First-principles data

Compound  experiment  Functional  Volume [Å³/atom]
1T-SnSSe  -  rev-vdW-DF2  25.1
hexagonal InN  volume 15.39 Å³/atom (diffraction)  PET-OMAD-S+D3(BJ) (machine-learned potential)  15.2